Simulation summary

γ-LiAlO2, neutral aluminum interstitial, 32-atom cell, chemical potentials of the pure elements by r²SCAN (remark: doubtful: it includes the strain energy of another functional's geometry) => formation enthalpy 5.01 eV
In4Te3S, sheet by GGA-PBEsol (remark: doubtful: it includes the strain energy of another functional's geometry) => heat of formation -0.31 eV per atom
InSb3Te6 [Cm, No. 8], 2D slab, 2-layer by PBE+D3 (remark: doubtful) => E_vac − E_CBM 4.29 eV
hexagonal ReB2 by PET-OMat-S (machine-learned potential) => average volume per atom 9.2 Å^3/atom [observed: volume 9.08 Å³/atom (diffraction)]
WSTe [P-6m2, No. 187], neutral sulfur-site vacancy, periodic cell with 24 atoms by HSEsol (remark: doubtful) => total spin moment per cell 0.481 Bohr magnetons, largest single-site spin moment (m_max) 0.080 Bohr magnetons
ordered Mo0.5W0.5S2, 2D slab by GGA-PBE (remark: doubtful: it includes the strain energy of another functional's geometry) => enthalpy of mixing from the two-dimensional end members MoS2 and WS2 of the same structure type -2.333 meV atom⁻¹
ordered Sn0.5Si0.5O2 [P-421m, No. 113], neutral silicon-site vacancy, periodic cell with 24 atoms by PBE+D3(BJ) => total spin moment per cell 3.992 Bohr magnetons, largest single-site spin moment (m_max) 0.579 Bohr magnetons
ordered Ge0.4Si0.6 [Cm, No. 8], phosphorus incorporated on the silicon sublattice (next to 1 Ge and 3 Si), 1-in-18 replacement by GGA-PBE (remark: doubtful: it includes the strain energy of another functional's geometry) => substitution energy E_sub 0.48 eV
ordered InP0.4As0.2Sb0.4 [P1, No. 1], neutral arsenic interstitial, 30-atom cell, chemical potentials of the pure elements by r²SCAN => formation enthalpy 2.31 eV
ordered In0.5Ga0.5Sb0.5As0.5 [P3m1, No. 156], (11-20) facet, 8.7 Å slab by CHGNet 0.3.0 (machine-learned potential) => surface energy γ 0.16 J m⁻²
TiAg [P4/nmm], (100) surface, 4.3 Å film by DFT-LDA => surface energy γ 2.02 J m⁻²
MgZnO2 [P3m1], neutral O vacancy (next to 1 Mg and 3 Zn), 36-atom cell by PBE0@PBE => calculated max. energy gap near E_F 3.793 eV, calculated E_gap (HOMO-LUMO) 3.793 eV [observed: Mg0.5Zn0.5O (alloy): band gap 4.5 eV (film)]